Simulation summary

1. CsCaI₃ (space group P6₃/mmc): r²SCAN+rVV10 calculated least direct gap 3.69 eV
2. Mg₂SbO₃(OH)₃ (space group Cm): r²SCAN+rVV10 calculated least direct gap 4.46 eV
3. monoclinic ScOF (space group P2₁/c): DFT-HSE06 calculated least direct gap 6.53 eV
4. Rb₂Li₂GeO₄ (space group P1̄): DFT-HSE06 calculated least direct gap 5.31 eV, density 3.92 g/cm³, energy above competing phases -26 meV/atom
5. Hg₂SbF₇ (space group C2): r²SCAN+D4 calculated least direct gap 2.41 eV
6. RhAsO (space group P2₁3): DFT-HSE06 calculated least direct gap 2.67 eV
7. PdTeS (space group Pca2₁): DFT-HSE06 calculated least direct gap 1.59 eV
8. ScAlCO (space group R3̄m): PBE0 calculated least direct gap 3.14 eV, density 3.59 g/cm³
9. CuSe₂Cl (space group P2₁/c): DFT-HSE06 calculated least direct gap 1.64 eV [measured: optical gap 1.6 eV (single crystal, 298 K, spectral reflectance)]
10. WMoS4 (space group Pmm2): DFT-HSE06 calculated least direct gap 2.19 eV [measured: Mo0.5W0.5S2 (alloy, 2H, P63/mmc): smallest direct gap 1.94 eV (80 K, reflectance spectroscopy)]
11. NaGeClF₂ (space group P2₁/m): DFT-HSE06 calculated least direct gap 4.28 eV
12. SrPb₃O₆ (space group R3): DFT-HSE06 calculated least direct gap 1.89 eV, calculated band gap with spin-orbit coupling 0.97 eV
13. BiRuTe (space group P21/c): DFT-HSE06 calculated least direct gap 1.02 eV
14. (NF3)(BrF5) (space group P21/m): DFT-HSE06 calculated least direct gap 4.55 eV
15. (HF)₂(ClF₃) (space group Cm): DFT-HSE06 calculated least direct gap 4.99 eV
16. Pb₃O₂(CO₃) (space group Pnma): DFT-HSE06 calculated least direct gap 3.34 eV, calculated band gap with spin-orbit coupling 3.22 eV
17. K₂Na(SCN)₃ (space group R3c): DFT-HSE06 calculated least direct gap 5.51 eV
18. SrAlNbO5 (space group C2/c): DFT-r2SCAN calculated least direct gap 3.79 eV
19. NaIrS₂ (space group R3̄m): DFT-HSE06 calculated least direct gap 2.29 eV
20. SrBi₂O₄ (space group I4/mmm): DFT-HSE06 calculated least direct gap 1.93 eV, density 7.23 g/cm³, energy above competing phases 85 meV/atom [measured: SrBi2O4 (C2/m): density 7.392 g/cm³ (from XRD lattice parameters)]
21. CaTaO3(OH) (space group Cm): DFT-HSE06 calculated least direct gap 4.75 eV
22. K₂CdSnS₄ (space group I4̄): DFT-r2SCAN calculated least direct gap 2.37 eV
23. Ga2GeI2 (space group I-4m2): DFT-HSE06 calculated least direct gap 1.66 eV
24. CsPbCl₂F (space group Amm2): DFT-HSE06 calculated least direct gap 3.56 eV
25. NaSnN (space group P6₃mc): optB86b-vdW calculated least direct gap 1.36 eV
26. LiSrLaCl6 (space group P3): DFT-HSE06 calculated least direct gap 6.07 eV
27. Li₂WO₄-I: DFT-HSE06 calculated least direct gap 6.82 eV, calculated band gap with spin-orbit coupling 6.74 eV [measured: optical gap 4.1 eV (direct allowed Tauc fit, UV-Vis Kubelka-Munk Tauc plot)]
28. TiP₂S₆ (space group R3): DFT-HSE06 calculated least direct gap 2.21 eV
29. Li4(OH)2Se (space group C2/m): DFT-HSE06 calculated least direct gap 3.81 eV
30. PtO₂ (space group C2/m): DFT-HSE06 calculated least direct gap 2.54 eV
31. CsClF (space group I4/mmm): DFT-HSE06 calculated least direct gap 5.00 eV, density 3.49 g/cm³
32. vacancy-ordered double perovskite Cs₂HfCl₆: DFT-HSE06 calculated least direct gap 5.53 eV, calculated band gap with spin-orbit coupling 5.44 eV [measured: optical gap 5.6 eV (powder, photoluminescence excitation maximum of the intrinsic 375 nm emission)]